PBE+D3(BJ) predicts that Mg1 O2 Sn1 [P4/nmm] has a cell volume per atom of 15 Å3/atom.
PBE predicts that Al1 Ga1 In1 N3 [Cm] (-1.2% uniaxial strain along [100]) has a cell volume per atom of 13 Å3/atom.
SevenNet-l3i5 (machine-learned potential) gives Ba3 Hf1 O9 Pb2 [P4/mmm] a cell volume per atom of 16 Å3/atom.
rev-vdW-DF2 predicts that Re1 S2 Se2 W1 [P-6m2] (+2.25% biaxial strain in the (0001) plane) has a cell volume per atom of 19 Å3/atom.
PBEsol predicts that LiTaO3 [P4/mbm] has a cell volume per atom of 11 Å3/atom. In the lab, LiTaO3 (R3c) shows a volume of 10.56 Å³/atom (diffraction).
PET-OMat-S (machine-learned potential) gives Al4 Cu1 Ni1 W2 [P4/mmm] a cell volume per atom of 14 Å3/atom.
EAM (force field) predicts that Ag1 Ta2 [P-3m1] (remark: doubtful: it relaxed to a cell whose proportions differ from the given one's by over 8%) has a cell volume per atom of 18 Å3/atom.
PBEsol predicts that F3 N3 Pb2 Zr2 [Pmmm] (at 5 GPa) has a cell volume per atom of 14 Å3/atom.
PBE+D4 predicts that ordered Mg0.5Cd0.5S [R-3m] (-0.8% uniaxial strain along [11-20]) has a cell volume per atom of 19 Å3/atom.
EAM (force field) predicts that D023 zirconium trialuminide [I4/mmm] (at 2 GPa) has a cell volume per atom of 18 Å3/atom. Experimentally, ZrAl3 (I4/mmm) at ambient pressure has a volume of 17.26 Å³/atom (diffraction).
GFN1-xTB (tight binding) predicts that In5GaPAs5 [P3m1] has a cell volume per atom of 27 Å3/atom.
r2SCAN+D3(BJ)-ATM gives bismuth trioxide (Bi2O3) [Fdd2] a cell volume per atom of 17 Å3/atom. Measurements on Bi2O3 (P-421c) find a volume of 16.91 Å³/atom (diffraction).